First-principles data

Within vdW-DF2, Ca2AuCu [Fm-3m] (remark: doubtful: it includes the strain energy of another functional's geometry) is found to have a formation energy of -0.65 eV/atom.
Within HSE06, ZnAuCsTe2 [No. 67] is found to have a cell volume per atom of 36.0 Å^3/atom.
Ti2WS5Te [No. 156] (using the WMo2S5Te cell parameters) was studied in HSE06+D3(BJ), where its theoretical energy gap equals 0.00 eV.
rhombohedral LaFeO3 [R-3c] (-3% uniaxial strain along [0001]) was studied in PBEsol, where its density of states N(E) averaged over approximately E_F ± 0.2 eV equals 0.547 states/eV per atom, its spin polarization near the Fermi level equals -60.75 % and its largest local spin magnetic moment μ_spin equals 2.430 Bohr magnetons. Experiment gives unstrained LaFeO3 (Pnma) an ordered moment of 4.65 μB (for Fe, 43 K, neutron powder diffraction).
Al3Ru4Nb [No. 47] was studied in PBEsol (remark: without LO-TO splitting), where its highest Γ-point phonon frequency equals 345 cm^-1.
MoHfTaC3 [Imm2] was studied in PET-OMAD-S (machine-learned potential), where its compression modulus equals 285 GPa.
Li3H3N2 [No. 6] was studied in AFQMC, where its E_coh per atom equals 3.259 eV/atom.
Within PBEsol, MgGeAs2 [I-42d] is found to have a cell volume per atom of 24.6 Å^3/atom.
Al3Nb2 [No. 83] (using the Zr2Al3 cell parameters) was studied in r2SCAN, where its density of states N(E) averaged over approximately E_F ± 0.2 eV equals 0.525 states/eV per atom.
Within SCAN+rVV10, CdZnCaBa [No. 216] (remark: doubtful: it includes the strain energy of another functional's geometry) is found to have a formation energy of -0.26 eV/atom.
Zn3Ca2BaO3S3 [No. 146] was studied in RPA@r2SCAN, where its formation energy equals -2.11 eV/atom.
Within PBEsol+U, Gd2BaO3 [No. 12] is found to have a theoretical energy gap of 0.00 eV.
Within HSE06, BiCuAg [No. 107] is found to have a cell volume per atom of 20.1 Å^3/atom.
Within HSE06+D3(BJ), Hf3Se2 [I4/mmm] (+1.5% uniaxial strain along [110]) (remark: without LO-TO splitting) is found to have a highest Γ-point phonon frequency of 219 cm^-1.
Within PBEsol, GaInCuAuTe4 [No. 82] (remark: without LO-TO splitting) is found to have a highest Γ-point phonon frequency of 199 cm^-1.
NiCuMo2Ti8 [No. 139] was studied in PET-OMat-S (machine-learned potential), where its elastic stiffness constant C11 equals 157.5 GPa, its elastic stiffness constant C12 equals 109.7 GPa, its elastic stiffness constant C13 equals 98.87 GPa, its elastic stiffness constant C33 equals 154.3 GPa and its elastic stiffness constant C44 equals -101.5 GPa.
W5RuN6 [P-6m2] was studied in MACE-MPA-0 (machine-learned potential) (remark: without LO-TO splitting), where its highest Γ-point phonon frequency equals 571 cm^-1.
palladium silicide [No. 225] was studied in HISS, where its density of states N(E) averaged over approximately E_F ± 0.2 eV equals 0.366 states/eV per atom and its Fermi velocity averaged over the Fermi surface equals 8.450 10⁵ m/s.
Within LDA, PtPd2ZrSc2 [No. 71] (remark: doubtful: it includes the strain energy of another functional's geometry) is found to have an enthalpy of mixing ΔH_mix from the Immm end members Sc2ZrPt3 and Sc2ZrPd3 of 10.63 meV/atom.
Au5Ta [No. 12] (at 3 GPa) was studied in r2SCAN, where its minimum optical phonon frequency ω_min at the Γ point (imaginary modes negative) equals 38.39 cm^-1.
NbTa5N6 [No. 44] was studied in HSE06, where its theoretical energy gap equals 0.00 eV.
Within r2SCAN, Cd2Au2La [No. 139] is found to have an electron-phonon resistivity at 300 K of 16.1 micro-ohm cm.
Sc2S2BrI [No. 25] was studied in r2SCAN+rVV10, where its harmonic average of the effective mass of holes over crystal directions equals 0.476 m_0.
Within HSE06, Al3CuNiIr [No. 99] is found to have a formation energy of -0.71 eV/atom.